GaAlNP (R3m, No. 160) by DFT-PBEsol => lowest optical phonon frequency at Γ (imaginary shown as negative) 119.6 cm^-1
Ge4SnS3Te2 (I4mm) by SevenNet-0 (machine-learned potential) => atomic volume 25 Å³/atom
A-type Y$_2$O$_3$ by GW (G₀W₀@PBE) => calculated min. direct gap 6.080 eV; vs expt.: Y2O3 (Ia-3): band gap = 5.6 eV (approximate value)
ZrCu$_2$Cd intermetallic (Fm$\bar{3}$m, No. 225) by DFT-PBE => elastic stiffness c44 72.94 GPa, polycrystalline Poisson's ratio ν (Hill average) 0.307, aggregate compressional wave velocity V$_P$ 4.673 km s⁻¹, speed of sound (shear waves, polycrystal) 2.467 km s⁻¹, elastic-constant Debye temperature T$_D$ 322.4 K
orthorhombic RuB$_2$, +0.8% biaxial strain in the (001) plane by MACE-MPA-0 (machine-learned potential) => lowest optical phonon frequency at Γ (imaginary shown as negative) 142.8 cm^-1
BiTaCl8 (P2) by PBE+D3(BJ) => ΔE$_f$ -1.3 eV/atom
platinum sulfide PtS$_2$ (P$\bar{3}$m1, No. 164) by PBE+D3(BJ) => lowest optical phonon frequency at Γ (imaginary shown as negative) 295.2 cm^-1
iridium manganese oxide IrMnO$_4$ (Cmmm, No. 65) by PET-OMat-S (machine-learned potential) (remark: not the ground state; without LO-TO splitting) => maximum zone-center phonon frequency (no LO-TO splitting) 623 cm^-1
Zr$_3$Se$_2$S$_4$ (P$\bar{1}$, No. 2), +1% biaxial strain in the (001) plane by DFT-PBEsol (remark: doubtful) => CBM effective mass 0.61 m₀
Th2SbO2I (P4mm) by DFT-r2SCAN (remark: doubtful: it relaxed to a cell whose proportions differ from the given one's by over 8%) => bulk modulus K 28 GPa
cesium sulfide Cs$_2$S$_3$ (Cmc2$_1$, No. 36) by MACE-MPA-0+D3(BJ) (machine-learned potential) => atomic volume 34 Å³/atom; vs expt.: volume = 34.21 Å³/atom (diffraction)
platinum arsenide PtAs$_2$ (P$\bar{3}$m1, No. 164) by PBE+D3(BJ) => bulk modulus K 96 GPa; vs expt.: PtAs2 (cubic pyrite, Pa-3): bulk modulus = 224 GPa (powder, synchrotron X-ray diffraction in diamond anvil cell)
HfSnSe$_2$Te$_2$, two-dimensional crystal by DFT-PBEsol (remark: doubtful) => work function 5.3 eV
MnP-type PdSn, -1% biaxial strain in the (100) plane by DFT-r2SCAN => near-Fermi-level density of states (DOS, window half-width ≈ 0.2 eV) 0.224 states/eV per atom, mean biaxial stress (tension positive) -0.978 GPa
Fe2RhNi (P4/mmm), +1.5% uniaxial strain along [001] by WC => net spin moment 1.9 μ_B/atom
MnFeNi$_6$ intermetallic (Fm$\bar{3}$m, No. 225) by AM05 => calculated band-gap energy 0.0 eV